DFT results

* orthorhombic O4SiTi in Cmmm: AM05 electron band mass 0.82 m_0
* CaZn2Sb2 in P-3m1, (11-20) surface, 4.5 Å film: DFT (PBEsol) calculated bandgap 1.51 eV [experiment: bulk CaZn2Sb2 (P-3m1): band gap = 0.26 eV (polycrystal, thermal gap from the Seebeck maximum)]